Simulation summary

We ran MACE-MPA-0 (machine-learned potential) on ZrVCo2Si2 (Pmn21) and found that its GH is 80.69 GPa, its polycrystalline Young's modulus (Hill) is 211.3 GPa, its largest normal-mode wavenumber at the simulation cell's Brillouin-zone center is 401.4 cm^-1, its isotropic Poisson ratio (VRH) is 0.309, its aggregate compressional wave velocity VP is 6.721 km/s and its shear sound speed (polycrystalline) is 3.534 km/s.

Measurements on Si2N2O (Cmc21) find a shear modulus of 90.6 GPa (polycrystal, 100% dense, ultrasonic pulse-echo overlap and resonance) and a Young's modulus of 220 GPa (ceramic, hot-pressed). When sinoite (disilicon dinitride oxide) is calculated with DFT (PBEsol), the GH is 92.72 GPa and the polycrystalline Young's modulus (Hill) is 223.0 GPa.

We ran PET-OMat-S (machine-learned potential) on trigonal ordered CoTa0.5Nb2.5S6 (#150) and found that its GH is 62.64 GPa, its polycrystalline Young's modulus (Hill) is 149.1 GPa, its largest normal-mode wavenumber at the simulation cell's Brillouin-zone center is 401.7 cm^-1 and its energy of mixing ΔE_mix (reference states: CoTa3S6 and CoNb3S6, both in space group P6322) is -0.065 meV/atom.

We ran PET-MAD-S 1.6 (machine-learned potential) on tetragonal ordered Sn0.5Ge0.5Te (#123) and found that its GH is 25.17 GPa, its polycrystalline Young's modulus (Hill) is 62.59 GPa and its energy of mixing ΔE_mix (reference states: SnTe and GeTe, both in space group Fm-3m) is 31.78 meV/atom.